With rSCAN, we obtain for Ge2ZrTiO6 (space group R3m) a calculated smallest direct gap of 2.911 eV.
Calculations on MgO2 (space group R-3m) (+5.4% shear strain between [1-100] and [0001]) with HSE06@PBE yield a calculated smallest direct gap of 4.537 eV. Experimentally, MgO2 (Pa-3) has an optical gap of 4.41 eV (nanostructure, UV-Vis absorption).
With DFT (PBE), we obtain for Al3PAs2 (space group P3m1) (+1.5% biaxial strain in the (0001) plane, other dimensions held) a calculated smallest direct gap of 1.978 eV.
With DFT (r2SCAN), we obtain for Mo2SSe3 (space group P-3m1) a calculated smallest direct gap of 0.931 eV.
With DFT (LDA), we obtain for marcasite-type FeP2 (space group Pnnm) (+1.5% biaxial strain in the (001) plane) a calculated smallest direct gap of 0.654 eV.
Calculations on α-quartz GeO2 (space group P3121) with PBE+D3(BJ) yield a calculated smallest direct gap of 3.213 eV. As measured, it has a band gap of 6.6 eV (hexagonal, quartz type).
With HSE03, we obtain for Sb2O3 (space group Fdd2) (on the lattice of Au2O3) a calculated smallest direct gap of 1.485 eV. Experiment gives unstrained Sb2O3 (orthorhombic, Pccn) an optical gap of 3.3 eV.
With PBE+D3(BJ), we obtain for HfPI (space group P3m1) a calculated smallest direct gap of 1.991 eV.
Calculations on alpha-quartz SiO2 (space group P3221) with hybrid DFT (HSE06) yield a calculated smallest direct gap of 7.971 eV. In experiments on SiO2 (P42/mnm), the optical gap is 8.75 eV (single crystal, 290 K, optical absorption threshold).
Calculations on Ba2SrTi3O9 (space group Cm) (-1% biaxial strain in the (001) plane) with PBE+U (remark: doubtful) yield a calculated smallest direct gap of 2.316 eV.
With DFT (LDA), we obtain for HfZrO4 (space group P-4m2) a calculated smallest direct gap of 4.175 eV.
Calculations on NaLiMg2F6 (space group Amm2) (-2% biaxial strain in the (100) plane) with HSE06@PBE yield a calculated smallest direct gap of 9.693 eV.
Calculations on CdZnSSe (space group P3m1) (+1.2% uniaxial strain along [0001]) with HSEsol yield a calculated smallest direct gap of 1.531 eV. In experiments on Cd0.5Zn0.5S0.5Se0.5 (wurtzite, P63mc), the band gap is 2.45 eV (film, 300 K, optical transmission).
Calculations on cubic BaTiO3 (space group Pm-3m) (+2% uniaxial strain along [001], other dimensions held) with GW (G0W0@PBE) yield a calculated smallest direct gap of 3.107 eV. When unstrained BaTiO3 (Pm-3m) is measured, the band gap is 3.41 eV (thermal gap from high-temperature equilibrium conductivity (above 600 C), conductivity minimum vs PO2).
Calculations on Sn3SiO8 (space group Cmmm) (at 10 GPa) with hybrid DFT (HSE06) yield a calculated smallest direct gap of 3.372 eV.
Calculations on Ga2Al2AsSb3 (space group R3m) (-2.25% uniaxial strain along [0001]) with B3LYP yield a calculated smallest direct gap of 1.286 eV.